Cu$_{2}$GeS$_{2}$Te (Imm2) was studied in evGW@r2SCAN, where its computed smallest direct gap equals 0.797 eV.
AlAsIn$_{2}$P$_{2}$ (Cm) (with the lattice vectors of In$_{2}$GaP$_{2}$As) was studied in evGW0@r2SCAN, where its computed smallest direct gap equals 1.808 eV.
Experiment gives MgO2Zn (alloy, P63mc) a band gap of 4.5 eV (film). MgO$_{2}$Zn (I$\bar{4}$2d) ((001) in-plane biaxial strain of +1.5%, no out-of-plane cell relaxation) was studied in HSE06, where its computed smallest direct gap equals 3.587 eV and its hole mass (harmonic mean over directions) equals 1.151 m_e.
As measured, unstrained BiO2 (monoclinic, C2/c) has an optical gap of 2.0 eV (powder, UV-Vis diffuse reflectance). Within GW (G0W0@r2SCAN), BiO$_{2}$ (C2/c) ((001) biaxial strain, ε = +2%) is found to have a computed smallest direct gap of 2.242 eV.
Within HSE06, As$_{3}$PTe$_{6}$ (P2$_{1}$/m) (remark: doubtful) is found to have a computed smallest direct gap of 0.487 eV.
Within HSE06, Be$_{3}$Ge$_{4}$MgP$_{8}$ (C2) ((001) biaxial strain, ε = -0.75%) is found to have a computed smallest direct gap of 1.759 eV, a hole mass (harmonic mean over directions) of 0.319 m_e, an energy relative to the unstrained cell of 1.332 meV/atom and a mean in-plane stress, positive in tension of -1.478 GPa.
Within HSE06, CdTiP2O8 (C2/m) is found to have a computed smallest direct gap of 3.905 eV.
Within HSE06, HgMg4S5 (I-4) (+3% uniaxial strain along [110]) is found to have a computed smallest direct gap of 3.371 eV, a hole mass (harmonic mean over directions) of 0.705 m_e, an energy relative to the unstrained cell of 2.941 meV/atom and a uniaxial stress, positive in tension of 1.403 GPa.
La$_{2}$O$_{6}$SnSr (R$\bar{3}$) was studied in r2SCAN, where its computed smallest direct gap equals 4.897 eV.
Within HSE06, AlGaV2O8 (Cm) (on the lattice of AlGaNb2O8) is found to have a computed smallest direct gap of 3.595 eV.
Within HSE06, Cd$_{3}$S$_{4}$Zn (R$\bar{3}$m) (P = 4 GPa) is found to have a computed smallest direct gap of 1.147 eV and a median energy of the optical transitions of 5.800 eV.
Al$_{4}$As$_{3}$In$_{2}$P$_{3}$ (P3m1) ((0001) biaxial strain, ε = +1.5%) was studied in r2SCAN, where its computed smallest direct gap equals 1.508 eV.